Hf₂LuB₆ (R3̄m)
functional: PBE
density of states within about 0.4 eV of the Fermi level: 0.160 states/eV per atom

rock salt PbTe
functional: LDA
volume: 32 Å³ per atom
lab value: volume = 33.60 Å³/atom (diffraction)

NbP (Cmcm)
functional: PBEsol
density of states within about 0.2 eV of the Fermi level: 0.548 states/eV per atom
mean Fermi velocity: 4.210 10⁵ m/s
Drude plasma energy (mean over directions): 4.556 eV
resistivity times mean free path, ρλ (mean over directions): 11.97 10⁻¹⁶ Ω m²

W₃ZrN₄ (Pm3̄m)
functional: PBE
formation energy: -0.4 eV per atom

beta-Sn, biaxially strained by +1.5% in the (001) plane
functional: PBEsol
remark: without LO-TO splitting
highest zone-center phonon frequency: 121 cm⁻¹
lab value: unstrained Sn (beta-Sn, body-centred tetragonal, I41/amd): highest zone-centre phonon = 125.1 cm⁻¹ (300 K, Raman scattering)

ZrC₂ (P6/mmm), fixed ZrB₂ cell
functional: PBE
density of states within about 0.2 eV of the Fermi level: 0.323 states/eV per atom
mean Fermi velocity: 8.118 10⁵ m/s

cubic perovskite HgCsF₃, under an applied pressure of 10 GPa
functional: WC
remark: doubtful
hole mass (harmonic mean over directions): 0.856 m_e

trigonal Ti₂C (R3̄m)
functional: r²SCAN
resistivity at 300 K: 30 μΩ cm

PdHf₂ (I4/mmm), biaxially strained by +1% in the (001) plane
functional: PBEsol
remark: without LO-TO splitting
highest zone-center phonon frequency: 173 cm⁻¹

CaCdO2 (P4/mmm)
functional: PET-OMAD-S (machine-learned potential)
transverse speed of sound in a polycrystal: 3.311 km/s
elastic Debye temperature: 464.5 K

rock salt CaS (Fm3̄m), under an applied pressure of 1 GPa
functional: PBE
volume: 23 Å³ per atom
lab value: CaS (Fm-3m) at ambient pressure: volume = 23.03 Å³/atom (diffraction)

rock salt ScS, biaxially strained by +2% in the (111) plane
functional: PBEsol
remark: without LO-TO splitting
highest zone-center phonon frequency: 314 cm⁻¹

Al₃P₂As (P3m1)
functional: PBEsol
density: 2.836 g/cm³
mean distance to the nearest neighbour: 2.382 Å
lattice constant a: 3.917 Å
lattice constant c: 9.597 Å
mean distance from the Al site to its 4 nearest neighbours: 2.399 Å

double perovskite Ba2MgWO6 (Fm-3m)
functional: LDA
remark: doubtful
hole mass (harmonic mean over directions): 1.769 m_e

ε-FeSi (P213)
functional: PBEsol
shear modulus (Hill average): 152.7 GPa
Young's modulus (Hill average): 378.0 GPa
elastic constant C11: 422.9 GPa
elastic constant C12: 149.0 GPa
elastic constant C44: 164.1 GPa
Poisson's ratio (Hill average): 0.238
lab value: shear modulus = 116.5 GPa (ultrasonic interferometry with synchrotron X-rays), Young's modulus = 310 GPa, C11 = 316.7 GPa (single crystal, 300 K), C12 = 113 GPa (single crystal, 300 K), C44 = 125.2 GPa (single crystal, 300 K)

TlSbO₃ (R3̄)
functional: PBEsol
volume: 18 Å³ per atom
lab value: TlSbO3 (P6322): volume = 17.40 Å³/atom (diffraction)